{"formula": "Ba₃CrO₆", "sg": "Cmc2₁", "case": "(110) slab, atoms: as cut, against: InP", "xc": "r2SCAN", "depth of the valence band maximum below the vacuum level in semilocal DFT [eV]": 3.92, "semilocal electron affinity χ = E_vac − E_C [eV]": 2.98, "conduction band offset relative to InP (semilocal DFT) [eV]": 1.35, "hole barrier height Φ_h from InP (semilocal DFT) [eV]": -1.44, "limiting barrier height for carriers from InP without a hybrid functional [eV]": -1.44}
{"formula": "Ti₆CN₃", "sg": "P2₁/m", "xc": "r2SCAN", "V/N [A^3/atom]": 11.1}
{"formula": "ZrBeSi", "sg": "P63/mmc", "case": "(10-12) surface", "xc": "r2SCAN", "γ_surf [J/m2]": 2.07}
{"formula": "Ti₃Rh₂", "sg": "P4/mmm", "xc": "r2SCAN", "signed spin polarisation of the current (majority +, minority −) [%]": 0.00, "smallest unscreened plasma frequency for any polarisation direction [eV]": 2.41, "intraband plasma frequency maximised over crystal directions [eV]": 4.69, "bulk resistivity times mean free path, ρ_0λ [10⁻¹⁶ Ω m²]": 10.0, "resistivity × electron MFP, best axis [10⁻¹⁶ Ω m²]": 7.7, "resistivity times electron mean free path along the axis where the product is largest [10⁻¹⁶ Ω m²]": 25.0}
{"formula": "beta-NiZn", "sg": "Pm-3m", "xc": "r2SCAN", "remark": "the magnetic order is undecided", "site magnetic moment (max.) [μB]": 0.21, "J_s [T]": 0.10, "spin polarization ratio at the Fermi energy (absolute value) [%]": 11, "energy by which FM order is favored over the best competing order [meV per magnetic atom]": 4}
{"formula": "DyH₂I", "sg": "R-3m", "xc": "optB86b-vdW", "V/N [A^3/atom]": 17.5}
{"formula": "Na₂Pb₃I₈", "sg": "C2/m", "xc": "r²SCAN+rVV10", "remark": "with most of the surface rearranged", "elongation of the Wulff shape": 1.022, "fraction of the Wulff shape covered by the predominant {hkl} family [%]": 55, "average surface energy γ_avg of the Wulff particle [J/m2]": 0.14, "5 nm particle formation energy [eV per atom]": -0.875, "sphericity (Wulff construction)": 0.77}
{"formula": "SiN2", "sg": "Pa-3", "case": "Se on N's site", "xc": "r²SCAN, against HSE06's band edges", "donor depth below E_c [eV]": 2.14, "E_A − E_V [eV]": 4.81, "ionisation energy of the defect's deepest level with respect to the closer band edge [eV]": 2.14}
{"formula": "V₆Si₅", "sg": "Ibam", "case": "(170) slab", "xc": "PBEsol", "γ_surf [J/m2]": 2.61}
{"formula": "Pb₇Bi₄Se₁₃", "sg": "C2/m", "xc": "r2SCAN", "B_0 [GPa]": 37}
{"formula": "Bi₈In₇AlO₂₄", "sg": "P1", "xc": "r²SCANh", "net magnetization [μB per atom]": 0.00}
{"formula": "Ag₄Zn₃Al₂", "sg": "P-1", "xc": "r²SCAN+rVV10", "net magnetization [μB per atom]": 0.00}
{"formula": "CeNiB4", "sg": "I4/mmm", "xc": "r²SCAN+rVV10", "shear modulus G [GPa]": 158, "Young's modulus [GPa]": 377}
{"formula": "KSc₄Te₆", "sg": "Cmcm", "xc": "r²SCAN+rVV10", "V/N [A^3/atom]": 29.3}
{"formula": "Sc₃SbO₇", "sg": "C222₁", "xc": "HSE06", "computed minimum direct band gap [eV]": 5.38}
{"formula": "pseudowollastonite-type SrGeO₃", "sg": "C2/c", "measured": "SrGeO3 (Pm-3m): bulk modulus 203 GPa (powder, synchrotron X-ray diffraction at 22-55 GPa)", "xc": "r2SCAN", "B_0 [GPa]": 71}
{"formula": "B-Nb2O5", "sg": "C2/c", "xc": "r2SCAN", "ε_∞ (r2SCAN)": 5.53}
{"formula": "TaOI₂", "sg": "C2/m", "xc": "DD-r²SCANH with spin-orbit coupling", "DD-r2SCANH minimum direct gap minus fundamental gap [eV]": 0.15}
{"formula": "Bi2Zr4O11", "sg": "C2/c", "xc": "HSE06", "computed E_g [eV]": 4.35}
{"formula": "Pr₇ScNi₈Bi₈", "sg": "F-43m", "xc": "HSE06", "enthalpy of formation [eV per atom]": -0.81}
{"formula": "Sr₇Cu₁₆CrO₂₄", "sg": "Cm", "xc": "r2SCAN", "enthalpy of formation [eV per atom]": -1.46}
{"formula": "Sr₃Si₂", "sg": "P4₃2₁2", "xc": "HSE06", "computed E_g [eV]": 0.78}
{"formula": "Ta₂W₃Mo₂", "sg": "R-3m", "xc": "r2SCAN", "shear modulus G [GPa]": 120, "Young's modulus [GPa]": 313}
{"formula": "GaSiTe", "sg": "P-3m1", "case": "(0001) slab", "xc": "r2SCAN", "IP [eV]": 5.26}
{"formula": "thortveitite-type Sc2Ge2O7", "sg": "C2/m", "xc": "HSE06", "computed E_g [eV]": 6.28}
{"formula": "Pb3Si", "sg": "P-4m2", "case": "(112) surface", "xc": "r²SCAN+rVV10", "remark": "perhaps lowered by a distortion", "γ_surf [J/m2]": 0.43}
{"formula": "Co₂MnSn", "sg": "Fm-3m", "case": "(311) slab", "xc": "r2SCAN", "γ_surf [J/m2]": 1.72}
{"formula": "κ-carbide Co₃AlC", "xc": "r2SCAN", "B_0 [GPa]": 223}
{"formula": "C49 HfSi₂", "measured": "density 7.981 g/cm³ (X-ray)", "xc": "r2SCAN", "calculated density [g/cm³]": 8.02, "energy relative to competing phases [meV/atom]": 12, "cohesion energy [eV per atom]": 5.82, "DOS at E_F [per eV per atom]": 0.21}
{"formula": "Zr₁₅GeO₃₂", "sg": "P1", "case": "(111) slab", "xc": "r2SCAN", "γ_surf [J/m2]": 1.19}
{"formula": "BaCaTi₂O₆", "sg": "Amm2", "case": "(100) slab", "xc": "r2SCAN", "remark": "from the mean of two faces 2.9 eV apart; about 0.4 eV more on a face of like energy; a learned potential puts a cut that couldn't be used 0.08 J/m² lower", "semilocal electron affinity χ = E_vac − E_C [eV]": 2.38, "depth of the valence band maximum below the vacuum level in semilocal DFT [eV]": 4.89}
{"formula": "LuY₁₅Mo₁₆O₄₈", "sg": "Cm", "xc": "r²SCAN+U", "site magnetic moment (max.) [μB]": 1.67, "J_s [T]": 0.00, "energy by which FM order is favored over the best competing order [meV per magnetic atom]": -58}